Calculated properties

When ordered W0.5Mo0.5Pt (Pm, no. 6) (uniaxial strain ε = +4.5% along [001]) is calculated with PET-MAD-S 1.6 (machine-learned potential), the energy relative to the unstrained cell is 25.35 meV/atom and the uniaxial stress, positive in tension is 11.21 GPa.
We ran DFT (PBE) on Rb2PtC2 (P-3m1) (on the lattice of Cs2PtC2) and found that its lowest optical phonon at the zone centre (negative if imaginary) is 28.49 cm⁻¹.
When hexagonal La2O3 (P-3m1) is calculated with SevenNet-l3i5+D3(BJ) (machine-learned potential), the volume is 16.2 Å³ per atom. As measured, La2O3 (Ia-3) has a volume of 18.62 Å³/atom (diffraction).
When AgAsSe2 (R-3m, no. 166) is calculated with DFT (PBE) (remark: doubtful), the density of states within about 0.2 eV of the Fermi level is 0.132 states/eV per atom.
We ran DFT (PBE) on AsNbO4 (Pna21, no. 33) (uniaxial strain ε = +1.6% along [001]) and found that its hole mass (harmonic mean over directions) is 4.707 m_e.
When rock-salt ScSb (Fm-3m, no. 225) (uniaxial strain ε = +1% along [001]) is calculated with DFT-LDA, the lowest optical phonon at the zone centre (negative if imaginary) is 215.2 cm⁻¹.
We ran SCAN on β-Li3AsO4 (uniaxial strain ε = +2.4% along [001]) and found that its calculated band gap is 4.69 eV.
We ran DFT (PBEsol) on Pb2TiSiO6 (Fm-3m, no. 225) and found that its density is 8.819 g/cm³, its mean distance to the nearest neighbour is 2.014 Å, its lattice constant a is 7.615 Å and its mean distance from the Si site to its 6 nearest neighbours is 1.825 Å.
When Cd2HgS3 (P3m1, no. 156) is calculated with PBEsol0, the calculated smallest direct gap is 1.881 eV.
We ran PET-MAD-S 1.6 (machine-learned potential) on Na5LiS6 (Amm2) and found that its volume is 21.4 Å³ per atom.
When K3TaO8 (I-42m, no. 121) is calculated with vdW-DF-cx, the calculated band gap is 2.99 eV.
When SrCaSn2O6 (P4/mmm) is calculated with DFT (PBEsol), the energy of formation is -2.23 eV per atom.
We ran MACE-MPA-0+D3(BJ) (machine-learned potential) on Ca2BiTaO6 (P21/c, no. 14) and found that its volume is 14.0 Å³ per atom.
We ran DFT (PBE) on PbAl2TiO6 (Imm2) (on the lattice of PbAl2HfO6) and found that its mean distance to the nearest neighbour is 1.941 Å and its mean distance from the Ti site to its 5 nearest neighbours is 2.005 Å.
When Nb2TiRe (P2/m) (+2.4% biaxial strain in the (001) plane) is calculated with DFT (PBE), the volume is 17.1 Å³ per atom.
We ran DFT (PBE) on wurtzite InP (P63mc, no. 186) and found that its bulk modulus is 60 GPa. As measured, InP (F-43m) has a bulk modulus of 71.1 GPa.
We ran DFT (PBEsol) on Sn2TiN2O (I4/mmm, no. 139) and found that its energy of formation is -0.76 eV per atom.
We ran PBEsol+D3(BJ) on Ga3AlN2P2 (Cmm2, no. 35) and found that its volume is 15.1 Å³ per atom.
We ran PET-MAD-S 1.6 (machine-learned potential) on LiPbH3 (Pm-3m, no. 221) and found that its volume is 10.6 Å³ per atom.
We ran DFT (PBEsol) on Co2AgPd (P-6m2) (+1.6% uniaxial strain along [1-100]) and found that its density of states within about 0.4 eV of the Fermi level is 1.166 states/eV per atom, its spin polarisation near the Fermi level is -74.36 % and its largest spin moment on one atom is 1.924 μB.
We ran optB88-vdW on alpha-Sn (at p = 6 GPa) and found that its volume is 32.9 Å³ per atom. Measurements on Sn (Fd-3m) at ambient pressure find a volume of 34.19 Å³/atom (diffraction).
When LaAlSe3 (R-3c) is calculated with AM05 (remark: doubtful: it includes the strain energy of another functional's geometry), the energy of formation is -1.36 eV per atom.
When Hg2CuTi-type Mn2CoGe is calculated with DFT-LDA (remark: doubtful), the density of states within about 0.2 eV of the Fermi level is 0.870 states/eV per atom, the mean Fermi velocity is 1.223 10⁵ m/s, the spin polarisation near the Fermi level is 90.04 % and the largest spin moment on one atom is 2.602 μB.
We ran HSE06@PBE on a two-dimensional crystal of ordered In0.5Ga0.5Se (biaxial in-plane strain ε = +1.2%) (remark: doubtful) and found that its electron affinity is 4.23 eV.
We ran SevenNet-0 (machine-learned potential) on anatase HfO2 (I41/amd, no. 141) and found that its shear modulus (Hill average) is 48.05 GPa, its Young's modulus (Hill average) is 132.0 GPa, its energy relative to the Pca21 structure is -16.59 meV/atom, its Poisson's ratio (Hill average) is 0.374, its longitudinal speed of sound in a polycrystal is 5.397 km/s and its transverse speed of sound in a polycrystal is 2.423 km/s. Experiment gives HfO2 (P21/c) a shear modulus of 109.2 GPa (powder, sonic resonance at room temperature). Experiment gives HfO2 (monoclinic, P21/c) a Young's modulus of 240 GPa (298 K). Experiment gives HfO2 (phase not stated) a Poisson's ratio of 0.25 (bulk value).
We ran DFT (PBEsol) on GaIn2N3 (P3m1, no. 156) and found that its volume is 14.1 Å³ per atom.
We ran DFT (PBEsol) on Co4HfVSi4 (Cmmm, no. 65) (remark: doubtful: it includes the strain energy of another functional's geometry) and found that its energy of formation is -0.59 eV per atom.
When ordered Sn0.3Si0.7 (I-4m2, no. 119) (uniaxial strain ε = -1.5% along [001]) is calculated with DFT (PBEsol), the volume is 23.6 Å³ per atom.
We ran DFT (PBEsol) on ordered Cd0.5Zn0.5O (Cm, no. 8) (initial space group Cm, form 2) and found that its calculated band gap is 0.00 eV.
We ran DFT (r2SCAN) on CoNiSi4 (R-3m, no. 166) and found that its calculated band gap is 0.00 eV.
When YFeCu (Imma, no. 74) (biaxially strained by +2% in the (001) plane, cell otherwise fixed) is calculated with DFT (PBE), the mean distance to the nearest neighbour is 2.754 Å, the shortest distance from Y to its first shell of neighbours is 3.041 Å and the longest distance from Y to its first shell of neighbours is 3.244 Å.
When CdHgMg3Se5 (Imm2) is calculated with PET-MAD-S 1.6 (machine-learned potential), the lowest optical phonon at the zone centre (negative if imaginary) is 26.78 cm⁻¹.